DFT results

According to r2SCAN, AlBN2 (R3m) has a calculated density of 3.330 g/cm³, an average nearest-neighbor distance of 1.643 Å, a lattice constant a of 2.853 Å, a lattice constant c of 13.97 Å and an average distance from the N site to its first coordination shell of 1.718 Å.

At the r²SCAN+D3(BJ)-ATM level, CdSn2O3 (C2/m) shows a CBM effective mass of 0.46 mₑ.

According to PET-OMAD-S (machine-learned potential), Sc5InN6 (#10) (uniaxial strain ε = -1% along [010]) has a volume per atom of 11.3 Å³ per atom.

At the revTPSS level, SnWO5 (#26) (remark: doubtful: it includes the strain energy of another functional's geometry) shows an E_form of -1.58 eV/atom.

At the PET-OMat-S (machine-learned potential) level, tetragonal Zr2Fe (+3.38% [001]/[110] shear strain) shows a strain energy of 1.202 meV/atom and a shear stress σ_s of 0.590 GPa.

At the SevenNet-0 (machine-learned potential) level, HfSnSi2O8 (#119) shows a K_0 of 202 GPa.

According to PBE, In2PAs (Cm) has a distance from phosphorus to the closest atom in its first coordination shell of 2.582 Å and a longest P–X distance (X = first-shell neighbor) of 2.616 Å.

According to PBEsol, Ti2NbMoSi4 (#25) (remark: doubtful: it includes the strain energy of another functional's geometry) has an E_form of -0.47 eV/atom.

Experimentally, unstrained WC (WC type, P-6m2) has a bulk modulus of 384 GPa. According to r²SCAN+SOC, tungsten carbide (#225) (in the TaC lattice) has a K_0 of 285 GPa.

At the PBE level, La2AgPbSb4 (P-4m2) shows an electronic density of states near the Fermi level (within about 0.2 eV) of 0.358 states/eV per atom.

At the PBE level, CuHfN2 (#156) (uniaxial strain ε = -1.5% along [0001]) shows a volume per atom of 11.8 Å³ per atom.

At the PET-MAD-S 1.6 (machine-learned potential) level, RuAs4 (P21/c) (+1% biaxial strain in the (100) plane) shows a strain energy of 2.654 meV/atom and an average in-plane stress (tensile positive) of 2.199 GPa.

In experiments on unstrained ZnO (P63mc), the highest zone-centre phonon is 551.7 cm⁻¹ (single crystal, 10 K, inelastic neutron scattering). According to Tersoff (force field), wurtzite ZnO (P63mc) (-0.8% biaxial strain in the (0001) plane) (remark: without LO-TO splitting) has a maximum zone-center phonon frequency (no LO-TO splitting) of 671 cm⁻¹.

According to PBE, YInSi2O7 (#5) has a lattice constant a of 6.820 Å, a cell parameter along the b axis of 8.885 Å, a lattice constant c of 4.763 Å, a calculated density of 4.373 g/cm³, an average nearest-neighbor distance of 1.747 Å and an angle between the a and c axes of the conventional cell of 101.8 degrees.

At the MACE-MPA-0 (machine-learned potential) level, Pt3NiGeSi3 (#6) shows a K_0 of 165 GPa.

At the PBEsol level, La4ZnAs4O (#215) (under biaxial strain of -1.5% in the (001) plane) shows a strain energy of 5.210 meV/atom and an average in-plane stress (tensile positive) of -2.316 GPa.